In the lab, MgY (Pm-3m) shows a volume of 27.37 Å³/atom (diffraction). With BLYP, we obtain for B2 MgY (Pm-3m, No. 221) an atomic volume of 28.0 A^3/atom. With r²SCAN, we obtain for Rh2Ta (C2/m, No. 12) an atomic volume of 15.1 A^3/atom. With r²SCAN, we obtain for Mo2Cr2C3 (C2/m) an atomic volume of 10.6 A^3/atom. With rVV10, we obtain for C8H18N2Te4 (C2/m, No. 12) (at 0.5 GPa) an atomic volume of 12.4 A^3/atom. In the lab, unstrained CuO3Sr2 (Immm) shows a volume of 14.54 Å³/atom (diffraction). With BEEF-vdW, we obtain for CuO3Sr2 (Immm, No. 71) (+1.5% biaxial strain in the (100) plane) an atomic volume of 15.5 A^3/atom. Calculations on AlCo4Ni3 (P4/mmm, No. 123) with GGA-PBEsol yield an atomic volume of 10.7 A^3/atom. With BEEF-vdW, we obtain for Al3Co2Ni3 (Amm2, No. 38) (at 2.5 GPa) an atomic volume of 11.6 A^3/atom. With r²SCAN, we obtain for B2Ir (Pmmn, No. 59) (at 20 GPa) an atomic volume of 9.0 A^3/atom. Calculations on Ga7N3As3Sb (Imm2) (+2% uniaxial strain along [100]) with GGA-PBEsol yield an atomic volume of 18.0 A^3/atom. Calculations on CoFe5Ni2 (I4/mmm, No. 139) with MACE-MPA-0 (machine-learned potential) yield an atomic volume of 11.6 A^3/atom. With r²SCAN, we obtain for AgAl2CuTe4 (Aem2, No. 39) an atomic volume of 29.1 A^3/atom. Calculations on As2NbSn2Ti (P4mm, No. 99) (+3% biaxial strain in the (001) plane) with r²SCAN yield an atomic volume of 20.8 A^3/atom. Calculations on HgMg2S2Te (P3m1, No. 156) with GGA-PBEsol yield an atomic volume of 26.5 A^3/atom. Calculations on CdPb4S3Se2 (I4/mmm, No. 139) (+1.2% uniaxial strain along [001]) with PET-OMat-S (machine-learned potential) yield an atomic volume of 27.7 A^3/atom. With PET-OMAD-S (machine-learned potential), we obtain for ordered K2CuAs0.5Sb0.5 (Amm2, No. 38) (-3% uniaxial strain along [100]) an atomic volume of 28.9 A^3/atom. Calculations on Au3GeLa4 (Pmm2, No. 25) with r²SCAN yield an atomic volume of 27.8 A^3/atom. Calculations on ordered Hg0.75Cd0.25S (Amm2, No. 38) with r²SCAN yield an atomic volume of 26.0 A^3/atom. With r²SCAN, we obtain for ordered PtSn0.5Ge0.5Se (P2_1, No. 4) an atomic volume of 19.8 A^3/atom. Calculations on In2Pd (Fm-3m, No. 225) with PET-OMat-S (machine-learned potential) yield an atomic volume of 22.6 A^3/atom. Calculations on Ni3Pt3Ti2 (Pmmm, No. 47) (-1% uniaxial strain along [010]) with GGA-PBEsol yield an atomic volume of 13.1 A^3/atom. Calculations on LiBa4Bi3O12 (Im-3m) with HSE06 yield an atomic volume of 15.3 A^3/atom. With r²SCAN, we obtain for Au4W (I4/m, No. 87) (-1% uniaxial strain along [100]) an atomic volume of 17.0 A^3/atom. With PBEsol+U, we obtain for Zn6Si2NF (Fm-3m) an atomic volume of 13.8 A^3/atom. Calculations on BV2 (I4/mcm, No. 140) with GGA-PBEsol yield an atomic volume of 10.2 A^3/atom.